First-principles data

optB88-vdW run on Li6S2Se (I4/mmm), +1.5% biaxial strain in the (001) plane, other dimensions held finished: theoretical bandgap = 3.25 eV
LC-ωPBE run on Cu2MnSiSe4 (No. 121) finished: theoretical bandgap = 6.69 eV
HSE run on Sc6InN7 (R-3) finished: theoretical bandgap = 1.70 eV
DFT-LDA run on B-V2O5 (C2/c), +4.5% biaxial strain in the (010) plane, other dimensions held finished: theoretical bandgap = 1.27 eV; vs experiment: unstrained V2O5 (Pmmn): band gap = 2.1 eV
HSE run on Ba2SrSO6 (No. 225), at 1.5 GPa finished: theoretical bandgap = 5.53 eV
GGA-PBEsol run on LaZrCo2Sn2 (No. 164) finished: theoretical bandgap = 0.00 eV
HSE run on cubic CeO2, -1% (001) biaxial strain finished: theoretical bandgap = 3.55 eV; vs experiment: unstrained CeO2 (Fm-3m): band gap = 3.15 eV
GGA-PBEsol run on CoGe2I6 (No. 12) finished: theoretical bandgap = 0.00 eV
DFT-LDA run on BeGePAs (No. 9) finished: theoretical bandgap = 0.54 eV
GGA-PBEsol run on TaPt (No. 51), -2% [001] uniaxial strain finished: theoretical bandgap = 0.00 eV; vs experiment: unstrained TaPt (phase not stated): band gap = 0 eV (a metal, no gap)
HSE run on WNbC2 (No. 38), lattice parameters set to WMoC2 values finished: theoretical bandgap = 0.00 eV
HSE run on SbSeO (No. 139), lattice parameters set to SbSO values finished: theoretical bandgap = 0.00 eV
HSE run on Zr2TiO (No. 15) finished: theoretical bandgap = 0.00 eV
HSE run on Cd4Hg2Se2TeS3 (C2), at 4 GPa finished: theoretical bandgap = 1.22 eV
HSE12s run on Hf2RhNiCu2Al2 (No. 115) finished: theoretical bandgap = 0.00 eV
rev-vdW-DF2 run on ScCuSe2 (No. 166) finished: theoretical bandgap = 0.87 eV
HSEsol run on BaInSi2Ge (No. 44) finished: theoretical bandgap = 0.00 eV
GGA-PBEsol run on Ba2GaNbO6 (No. 225) finished: theoretical bandgap = 3.37 eV
Hartree-Fock run on MgAl2Se4 (No. 121) finished: theoretical bandgap = 9.36 eV
HSE run on CaAuLi (No. 44), at 3 GPa finished: theoretical bandgap = 0.00 eV; vs experiment: CaAuLi (Pnma) at ambient pressure: band gap = 0 eV (metallic, no gap)
PBE0-1/3 run on Ga2AlAsSeS2 (No. 8) finished: theoretical bandgap = 2.45 eV
r²SCAN run on RuCo2NiSi8 (P4/mmm), +1% biaxial strain in the (001) plane finished: theoretical bandgap = 0.00 eV
HSE run on PbRhCl6 (No. 166) finished: theoretical bandgap = 0.00 eV
optB88-vdW run on β-MgAgSb, +1.5% (100) biaxial strain finished: theoretical bandgap = 0.00 eV; vs experiment: unstrained MgAgSb (I-4c2): band gap = 0.16 eV (estimate from experiment)
MVS run on ordered Mg0.5Cd0.5Se (No. 115), lattice parameters set to MgCdS2 values finished: theoretical bandgap = 3.14 eV
DFT-LDA run on CaMgSeS (No. 38) finished: theoretical bandgap = 2.52 eV
HSE run on Sc2InAl2N5 (No. 12), +1% (001) biaxial strain finished: theoretical bandgap = 2.95 eV
GGA-PBEsol run on CsNaOsO4 (No. 82) finished: theoretical bandgap = 1.19 eV
HSE run on ZrNb5 (No. 65) finished: theoretical bandgap = 0.00 eV
BEEF-vdW run on KNbSe2 (No. 194), lattice parameters set to KNbS2 values finished: theoretical bandgap = 0.98 eV
HISS run on SrMg2In2 (No. 139) finished: theoretical bandgap = 0.00 eV
DFT-LDA run on Nb6BiSb (No. 200) finished: theoretical bandgap = 0.00 eV